DFT results

When RbKCdO2 [I4mm] (+3% biaxial strain in the (001) plane) is calculated with HSE06, the unit-cell edge length a is 4.169 angstrom, the unit-cell parameter c is 14.19 angstrom, the ρ is 3.622 g/cm3, the ⟨d_NN⟩ is 2.258 angstrom, the shortest O–neighbor distance in the first coordination shell is 1.966 angstrom and the maximum first-shell bond length around oxygen is 1.967 angstrom.

We ran r2SCAN on CrCo [Pnma, orthorhombic] (at 20 GPa) and found that its unit-cell edge length a is 4.204 angstrom, its b-axis lattice constant is 3.879 angstrom, its unit-cell parameter c is 4.864 angstrom, its ρ is 9.289 g/cm3, its ⟨d_NN⟩ is 2.369 angstrom and its shortest Cr–neighbor distance in the first coordination shell is 2.369 angstrom.

We ran r2SCAN on 9R-barium ruthenate [R3̄m, rhombohedral] and found that its unit-cell edge length a is 5.754 angstrom, its unit-cell parameter c is 21.58 angstrom, its ρ is 6.919 g/cm3, its ⟨d_NN⟩ is 2.169 angstrom, its shortest O–neighbor distance in the first coordination shell is 1.975 angstrom and its maximum first-shell bond length around oxygen is 2.007 angstrom. Experiment gives it a = 5.75, c = 21.6 Å (9R, ceramic).

When NaLiZnTe₂ [P3m1, trigonal] (biaxially strained by +3% in the (0001) plane) is calculated with HSE06, the unit-cell edge length a is 4.605 angstrom, the unit-cell parameter c is 7.502 angstrom, the ρ is 4.224 g/cm3, the ⟨d_NN⟩ is 2.801 angstrom, the shortest Li–neighbor distance in the first coordination shell is 2.756 angstrom and the maximum first-shell bond length around lithium is 3.269 angstrom.

When C₂₀H₁₆Br₄InS₈Se₈ [P1̄, triclinic] (at 2 GPa) is calculated with r²SCAN+D3(BJ), the unit-cell edge length a is 6.383 angstrom, the b-axis lattice constant is 7.774 angstrom, the unit-cell parameter c is 32.90 angstrom, the ρ is 3.220 g/cm3, the ⟨d_NN⟩ is 1.470 angstrom and the shortest In–neighbor distance in the first coordination shell is 2.486 angstrom. As measured, C20H16Br4InS8Se8 (P-1) has a = 6.726, b = 8.362, c = 33.554 Å (293.1 K, X-ray diffraction, on the paper's own axes).

We ran r2SCAN on Ir₃Si [I4/mcm, tetragonal] (biaxially strained by +4.5% in the (001) plane) and found that its unit-cell edge length a is 5.491 angstrom, its unit-cell parameter c is 7.663 angstrom, its ρ is 17.39 g/cm3, its ⟨d_NN⟩ is 2.472 angstrom, its shortest Si–neighbor distance in the first coordination shell is 2.380 angstrom and its maximum first-shell bond length around silicon is 2.745 angstrom. Measurements on unstrained Ir3Si (SeTl type, I4/mcm) find a density of 18.52 g/cm³. Measurements on unstrained Ir3Si (U3Si type, I4/mcm) find a = 5.22, c = 7.95 Å.

When Cd2AsCl [R3m] is calculated with r2SCAN, the unit-cell edge length a is 4.452 angstrom, the unit-cell parameter c is 20.68 angstrom, the ρ is 4.703 g/cm3 and the ⟨d_NN⟩ is 2.609 angstrom.

We ran PBEsol on Y₂FeAu [P4/mmm, tetragonal] (biaxially strained by +0.75% in the (001) plane) and found that its unit-cell edge length a is 3.432 angstrom, its unit-cell parameter c is 6.937 angstrom, its ρ is 8.754 g/cm3, its ⟨d_NN⟩ is 2.948 angstrom, its shortest Au–neighbor distance in the first coordination shell is 3.056 angstrom and its maximum first-shell bond length around gold is 3.468 angstrom.

When MgTiRh₄Zn₂ [P4/mmm, tetragonal] (P4/mmm-type order, 100% pairs of dissimilar atoms) is calculated with r2SCAN, the unit-cell edge length a is 4.268 angstrom, the unit-cell parameter c is 6.084 angstrom, the ρ is 9.207 g/cm3 and the ⟨d_NN⟩ is 2.613 angstrom.

We ran r²SCAN+D3(BJ) on WMoSSe₃ [Pm, monoclinic] (-0.8% uniaxial deformation along [010]) and found that its unit-cell edge length a is 5.667 angstrom, its b-axis lattice constant is 3.241 angstrom, its unit-cell parameter c is 12.92 angstrom, its ρ is 7.680 g/cm3, its ⟨d_NN⟩ is 2.463 angstrom and its shortest Mo–neighbor distance in the first coordination shell is 2.406 angstrom.

When Gd₂CN₂O₂ [P3̄m1, trigonal] is calculated with PBEsol, the unit-cell edge length a is 3.754 angstrom, the unit-cell parameter c is 8.168 angstrom, the ρ is 6.437 g/cm3, the ⟨d_NN⟩ is 1.818 angstrom, the shortest Gd–neighbor distance in the first coordination shell is 2.255 angstrom and the maximum first-shell bond length around gadolinium is 2.575 angstrom. When it is measured, a = 3.781 Å (powder X-ray diffraction).

When Ti₂TaC [P6₃/mmc, hexagonal] (at 20 GPa) is calculated with r2SCAN, the unit-cell edge length a is 2.910 angstrom, the unit-cell parameter c is 14.16 angstrom, the ρ is 9.230 g/cm3, the ⟨d_NN⟩ is 2.267 angstrom, the shortest Ti–neighbor distance in the first coordination shell is 2.060 angstrom and the maximum first-shell bond length around titanium is 2.060 angstrom.

We ran r2SCAN on BaIr₂B₂ [I4/mmm, tetragonal] and found that its unit-cell edge length a is 3.943 angstrom, its unit-cell parameter c is 11.45 angstrom, its ρ is 10.13 g/cm3 and its ⟨d_NN⟩ is 2.391 angstrom. Experiment gives it a = 3.935 Å.

When Zn₂GaAl [C2/m, monoclinic] (biaxially strained by +2.4% in the (001) plane) is calculated with r2SCAN, the unit-cell edge length a is 9.314 angstrom, the b-axis lattice constant is 2.882 angstrom, the unit-cell parameter c is 4.713 angstrom, the ρ is 6.027 g/cm3, the ⟨d_NN⟩ is 2.738 angstrom and the shortest Al–neighbor distance in the first coordination shell is 2.761 angstrom.

We ran r2SCAN on KAu₂PSe₄ [I222, orthorhombic] and found that its unit-cell edge length a is 6.442 angstrom, its b-axis lattice constant is 8.272 angstrom, its unit-cell parameter c is 8.548 angstrom, its ρ is 5.686 g/cm3 and its ⟨d_NN⟩ is 2.447 angstrom.

We ran r2SCAN on Y₃SiN [Cmcm, orthorhombic] (biaxially strained by -0.5% in the (001) plane) and found that its unit-cell edge length a is 3.699 angstrom, its b-axis lattice constant is 12.13 angstrom, its unit-cell parameter c is 9.298 angstrom, its ρ is 4.917 g/cm3, its ⟨d_NN⟩ is 2.541 angstrom and its shortest Y–neighbor distance in the first coordination shell is 2.429 angstrom.

We ran r2SCAN on In₄AlP₃Sb₂ [I4̄m2, tetragonal] and found that its unit-cell edge length a is 4.315 angstrom, its unit-cell parameter c is 30.30 angstrom, its ρ is 4.843 g/cm3 and its ⟨d_NN⟩ is 2.605 angstrom.

When Ti₅Mn₄Co [P4/mmm, tetragonal] is calculated with PBEsol, the unit-cell edge length a is 2.935 angstrom, the unit-cell parameter c is 14.67 angstrom, the ρ is 6.808 g/cm3 and the ⟨d_NN⟩ is 2.531 angstrom.

When NbSn2SSe5 [P3m1] (at 1.5 GPa) is calculated with r²SCAN+D3(BJ), the unit-cell edge length a is 3.671 angstrom, the unit-cell parameter c is 17.91 angstrom, the ρ is 6.017 g/cm3, the ⟨d_NN⟩ is 2.633 angstrom, the shortest Nb–neighbor distance in the first coordination shell is 2.629 angstrom and the maximum first-shell bond length around niobium is 2.631 angstrom.

We ran PBEsol on Ag₂AuIn₄ [C2/m, monoclinic] and found that its unit-cell edge length a is 8.059 angstrom, its b-axis lattice constant is 4.062 angstrom, its unit-cell parameter c is 9.918 angstrom, its ρ is 9.214 g/cm3, its ⟨d_NN⟩ is 2.786 angstrom and its conventional unit-cell parameter β is 104.5 deg.

We ran r2SCAN on Pb₂Ti₄O₉F₂ [C2/m, monoclinic] and found that its unit-cell edge length a is 14.77 angstrom, its b-axis lattice constant is 3.825 angstrom, its unit-cell parameter c is 10.27 angstrom, its ρ is 6.168 g/cm3, its ⟨d_NN⟩ is 1.990 angstrom and its conventional unit-cell parameter β is 133.0 deg. Experiment gives it a = 14.63, b = 3.83 Å (powder, synchrotron X-ray Rietveld refinement, on the paper's own axes).

We ran PBEsol on CrMoCN [P3m1, trigonal] and found that its unit-cell edge length a is 2.782 angstrom, its unit-cell parameter c is 5.399 angstrom, its ρ is 7.983 g/cm3, its ⟨d_NN⟩ is 2.066 angstrom, its shortest N–neighbor distance in the first coordination shell is 2.046 angstrom and its maximum first-shell bond length around nitrogen is 2.155 angstrom.

When Ag₂InGa₄ [C2/m, monoclinic] is calculated with PBEsol, the unit-cell edge length a is 9.493 angstrom, the b-axis lattice constant is 5.478 angstrom, the unit-cell parameter c is 5.627 angstrom, the ρ is 7.629 g/cm3, the ⟨d_NN⟩ is 2.677 angstrom and the conventional unit-cell parameter β is 114.9 deg.

We ran r2SCAN on CaIrO3-type magnesium metagermanate (biaxially strained by +2% in the (100) plane) and found that its unit-cell edge length a is 2.799 angstrom, its b-axis lattice constant is 9.522 angstrom, its unit-cell parameter c is 7.070 angstrom, its ρ is 5.108 g/cm3, its ⟨d_NN⟩ is 1.943 angstrom and its shortest Ge–neighbor distance in the first coordination shell is 1.913 angstrom. In the lab, unstrained MgGeO3 (ilmenite, R-3) shows a density of 4.97 g/cm³.

When Au₄Ag₂Cd₃ [C2/m, monoclinic] is calculated with r2SCAN, the unit-cell edge length a is 9.583 angstrom, the b-axis lattice constant is 3.021 angstrom, the unit-cell parameter c is 11.90 angstrom, the ρ is 13.25 g/cm3, the ⟨d_NN⟩ is 2.836 angstrom and the conventional unit-cell parameter β is 102.8 deg.

When ZrPd5Ga [P4/mmm] (+1% uniaxial strain along [001]) is calculated with r2SCAN, the unit-cell edge length a is 4.003 angstrom, the unit-cell parameter c is 7.047 angstrom, the ρ is 10.19 g/cm3, the ⟨d_NN⟩ is 2.607 angstrom, the shortest Ga–neighbor distance in the first coordination shell is 2.521 angstrom and the maximum first-shell bond length around gallium is 2.521 angstrom.

When Mn3FeAl4 [P4/mmm] is calculated with PBEsol, the unit-cell edge length a is 2.832 angstrom, the unit-cell parameter c is 12.19 angstrom, the ρ is 5.582 g/cm3, the ⟨d_NN⟩ is 2.498 angstrom, the shortest Fe–neighbor distance in the first coordination shell is 2.429 angstrom and the maximum first-shell bond length around iron is 2.429 angstrom.

When Ga3Al3Sb2PAs3 [Cm] (-1.5% uniaxial strain along [100]) is calculated with HSE06, the unit-cell edge length a is 6.985 angstrom, the b-axis lattice constant is 12.35 angstrom, the unit-cell parameter c is 7.083 angstrom, the ρ is 4.530 g/cm3, the ⟨d_NN⟩ is 2.446 angstrom and the shortest P–neighbor distance in the first coordination shell is 2.355 angstrom.

When MoO₃ (molybdenum trioxide) [Cc, monoclinic] is calculated with r2SCAN, the unit-cell edge length a is 9.286 angstrom, the b-axis lattice constant is 5.315 angstrom, the ρ is 4.359 g/cm3 and the conventional unit-cell parameter β is 125.8 deg. Experimentally, MoO3 (rhombic, Pnma) has a density of 4.7 g/cm³.

When Fe₅Pt₄Ni₄ [I4/m, tetragonal] (at 4 GPa) is calculated with PBEsol, the unit-cell edge length a is 9.375 angstrom, the unit-cell parameter c is 3.598 angstrom, the ρ is 13.59 g/cm3, the ⟨d_NN⟩ is 2.513 angstrom, the shortest Pt–neighbor distance in the first coordination shell is 2.519 angstrom and the maximum first-shell bond length around platinum is 2.714 angstrom.

We ran PBEsol on SnGe₂SiSe₈ [P4̄, tetragonal] and found that its unit-cell edge length a is 5.822 angstrom, its unit-cell parameter c is 9.735 angstrom, its ρ is 4.649 g/cm3 and its ⟨d_NN⟩ is 2.353 angstrom.

When KBaSb [P6̄2m, hexagonal] is calculated with r2SCAN, the unit-cell edge length a is 9.029 angstrom, the unit-cell parameter c is 5.230 angstrom, the ρ is 4.024 g/cm3 and the ⟨d_NN⟩ is 3.533 angstrom.